Computed values

According to r2SCAN-L, Ni₂YSiGe [P4/nmm, No. 129] (superlattice with 1/1 periodicity) (remark: doubtful: it includes the strain energy of another functional's geometry) has a formation energy of -0.74 eV/atom.
According to RPA@r2SCAN, NiMnSeS [Pmm2, No. 25] (superlattice with 1/1 periodicity) has a formation energy of -0.43 eV/atom.
According to MS-B86bl, marcasite-type ruthenium dinitride has a formation energy of 0.54 eV/atom.
According to DFT-PBEsol, YGe₃ [Cmcm, No. 63] has a formation energy of -0.54 eV/atom.
According to BEEF-vdW, ordered Mo₀.₅W₀.₅Cr₅ [Pmma, No. 51] (superlattice with 2/2 periodicity) (remark: doubtful: it includes the strain energy of another functional's geometry) has a formation energy of 0.08 eV/atom.
According to DFT-HSE06, Ag2AlGaS4 [P2221] (2 + 2 superlattice) has a formation energy of -0.76 eV/atom.
At the DFT-PBEsol level, Co₈RhPt [P4/m, No. 83] (superlattice with 1/1 periodicity) shows a formation energy of 0.02 eV/atom.
At the DFT-r2SCAN level, V₂LaSi₂C [P4/mmm, No. 123] shows a formation energy of -0.68 eV/atom.
According to DFT-r2SCAN, ordered Cs₂.₅K₀.₅As [P6̄m2, No. 187] has a formation energy of -0.42 eV/atom.
According to SevenNet-0 (machine-learned potential), Al₄CuNiCo₂ [Pmm2, No. 25] has a formation energy of -0.54 eV/atom.
At the DFT-PBEsol level, LiBSe₂ [I4̄2d, No. 122] shows a formation energy of -0.57 eV/atom.
At the DFT-PBEsol level, AuNi₂YLa [Amm2, No. 38] (superlattice with 1/1 periodicity) shows a formation energy of -0.55 eV/atom.
According to PET-OMat-S (machine-learned potential), CuScCaSe₃ [P2₁/m, No. 11] has a formation energy of -1.42 eV/atom.
According to DFT-r2SCAN, Mg4ZnSiAl4 [Pmmm] (1 + 1 superlattice) has a formation energy of 0.06 eV/atom.
According to DFT (LDA), In₄Ir [Fmmm, No. 69] (remark: doubtful: it includes the strain energy of another functional's geometry) has a formation energy of -0.07 eV/atom.
At the PET-OMat-S (machine-learned potential) level, Al₃RuNi [Cmmm, No. 65] (superlattice with 1/1 periodicity) shows a formation energy of -0.57 eV/atom.
At the PET-OMAD-S+D3(BJ) (machine-learned potential) level, ordered Si₀.₅Ge₀.₅S₂ [P3̄m1, No. 164] (superlattice with 2/2 periodicity) shows a formation energy of -0.62 eV/atom.
At the DFT-r2SCAN level, Ni₂Ta₃ [I4/mmm, No. 139] shows a formation energy of -0.16 eV/atom.
At the DFT (LDA) level, SrNiRuGe2 [I-4m2] (remark: doubtful: it includes the strain energy of another functional's geometry) shows a formation energy of -0.52 eV/atom.
According to DFT-PBEsol, HgAsP [R3m] has a formation energy of 0.09 eV/atom.
According to MACE-MPA-0 (machine-learned potential), PtCoMg₄Ba₂ [C2/m, No. 12] (superlattice with 2/2 periodicity) has a formation energy of -0.23 eV/atom.
According to DFT-PBEsol, PbZrCaBaO₆ [C2/m, No. 12] (superlattice with 2/2 periodicity) has a formation energy of -2.57 eV/atom.
According to PBEsol+D3(BJ), LaAuSbBi [Pmm2, No. 25] (remark: doubtful: it includes the strain energy of another functional's geometry) has a formation energy of -0.78 eV/atom.
Measurements on Mg2C3 (Pnnm) find a formation enthalpy of 79.5 kJ/mol (quoted from the NIST-JANAF tables). According to revTPSS, magnesium sesquicarbide [C2/m, No. 12] (remark: doubtful: it includes the strain energy of another functional's geometry) has a formation energy of 0.05 eV/atom.